Computed values

When tetragonal ScCuIn2 (#139) is calculated with r2SCAN, the surface energy of the most stable facet and termination is 0.69 J m-2 and the WF of the most easily formed facet in its most stable termination is 4.34 eV.
We ran r2SCAN+rVV10 on orthorhombic CsI5 (#63) and found that its volumetric mass density is 4.59 g/cm^3, its energy above the convex hull of competing phases is 35 meV per atom and its atomization energy per atom is 1.95 eV/atom.
We ran HSE06 on Ba7BiNb4V4O24 (P1) and found that its atomic volume is 13 Å³/atom.
When tetragonal SrPd2Zn2(101) surface (#139) is calculated with r2SCAN, the surface energy per unit area is 1.0 J m-2.
When hexagonal Y2Zn2Te(10-12) surface (#187) is calculated with r2SCAN, the surface energy per unit area is 1.0 J m-2.
When tetragonal LaCo2Ge2(116) surface (#139) is calculated with r2SCAN, the surface energy per unit area is 1.3 J m-2.
We ran r2SCAN+rVV10 on tetragonal In2GeS (#122) and found that its ΔH_f is -0.3 eV/atom.
When LiGaMo2O8 (P-1) is calculated with HSE06, the theoretical E_gap is 4.8 eV.
We ran r2SCAN on orthorhombic Zr2Al3(111) surface (#65) and found that its surface energy per unit area is 1.6 J m-2.
When triclinic Rb3CrNb4(PO4)8 (#1) is calculated with HSE06, the theoretical E_gap is 1.3 eV.
When tetragonal Zr3Sb(110) surface (#82) is calculated with r2SCAN, the r2SCAN-calculated energy of nondissociative adsorption of H2O is -0.96 eV.
When the (100) surface of Sc2SiO5 (C2/c) is calculated with band alignment (HSE06, as a correction to r2SCAN) (remark: about 0.4 eV more on a face of like energy), the HSE06 valence band offset (hole barrier) from InP is 2.10 eV and the minimum carrier injection barrier from InP at the lowest-energy surface in HSE06 is 2.10 eV.
When cubic Eu2HgTl (#225) is calculated with r2SCAN+rVV10, the atomic volume is 29 Å³/atom.
We ran r2SCAN on orthorhombic Sc4PtTe (#62) and found that its ΔH_f is -1.0 eV/atom.
We ran r2SCAN on the (100) surface of TaS4 (P4/mcc) and found that its surface energy per unit area is 0.1 J m-2.
We ran the study of a defect (r2SCAN+rVV10, against HSE06's band edges) on interstitial F in BeGeSb2 (I-42d) and found that its mid-gap defect formation energy in the most favourable chemical-potential limit is 3.13 eV and its energy to form the interstitial from its elemental reservoir at a mid-gap Fermi level is -2.16 eV.
We ran HSE06 on monoclinic Lu2Hf2O7 (#12) and found that its theoretical E_gap is 5.8 eV.
When orthorhombic Ca2AlTiO5 (#46) is calculated with r2SCAN, the ΔH_f is -3.3 eV/atom.
When an interstitial H atom (H(i)) in orthorhombic Ag2S (#63) is calculated with r2SCAN, against HSE06's band edges, the donor level below the CBM is 0.56 eV, the depth ΔE of the deepest defect level from the closer of E_c and E_v is 0.56 eV, the defect acceptor level above the valence band edge is 1.53 eV and the E_f(H_i⁺, E_F = E_VBM) is 0.43 eV.
Experimentally, Na6U2Mo4O21 (P-1) has a volume of 14.33 Å³/atom (diffraction). We ran r2SCAN on Na6U2Mo4O21 (P-1) and found that its atomic volume is 14 Å³/atom.
We ran r2SCAN on tetragonal Ba2NbO4(001) surface (#139) (slab: large) and found that its E_ads(F) from r2SCAN is -2.794 eV.
We ran r2SCAN on a neutral missing Mn atom (v(Mn)) in Heusler Ir2MnGa (Mn-rich) and found that its E_f is 1.9 eV.
When rhombohedral Tl2BaTe2 (#166) is calculated with optB86b-vdW, the net spin moment is 0.0 μ_B/atom.
When a dilute solid solution of zirconium in orthorhombic Y15ZrSi16 (#35) is calculated with r2SCAN, the enthalpy of solution of the dopant is -1.35 eV, the dopant ΔH_sol at saturation is 0.42 eV, the volume change per dopant atom is -9.2 Å3 and the E_b (solute–vacancy) is 0.05 eV.
When SrZrO3 (R3m) is calculated with a fit to the RPA's screening (on r2SCAN's bands), the screening wave vector is 1.41 Å⁻¹.
When orthorhombic SrNb8O14 (#55) is calculated with HSE06, the ΔH_f is -2.6 eV/atom.
We ran r2SCAN on orthorhombic LaFe3Al2 (#65) and found that its spin polarization P of the electric current (P < 0 for minority spin) is 61 %, its lowest Drude plasma frequency in any crystal direction is 3.89 eV, its maximum plasma frequency over all directions is 4.35 eV, its resistivity–mean free path product is 13.9 10⁻¹⁶ Ω m², its (ρλ)_min (best transport axis) is 13.2 10⁻¹⁶ Ω m² and its worst-axis ρλ product is 14.4 10⁻¹⁶ Ω m².
When monoclinic ordered CuGaSe0.5S1.5(11-1) surface (#5) is calculated with r2SCAN+rVV10, the surface energy per unit area is 0.7 J m-2.
When tetragonal Rb2BaTa2O7 (#139) is calculated with LDA, the volumetric mass density is 7.37 g/cm^3 and the energy above the convex hull of competing phases is -69 meV per atom.
When monoclinic CdSnBiAs (#9) is calculated with r2SCAN+rVV10, the elastic shear modulus is 19 GPa and the Young's modulus E is 49 GPa.
We ran r2SCAN on CaW2O6 (Pnma) (remark: the magnetic order is undecided) and found that its largest atomic magnetic moment is 0.18 μ_B, its spontaneous magnetization is 0.00 T, its abs(P(E_F)) is 0.00 % and its energy by which FM order is favored over the best competing order is 0.0 meV per magnetic atom.
When orthorhombic Hf3B4 (#71) is calculated with r2SCAN, the volumetric mass density is 11.84 g/cm^3, the atomization energy per atom is 7.17 eV/atom and the density of states at the Fermi energy is 0.241 per eV per atom.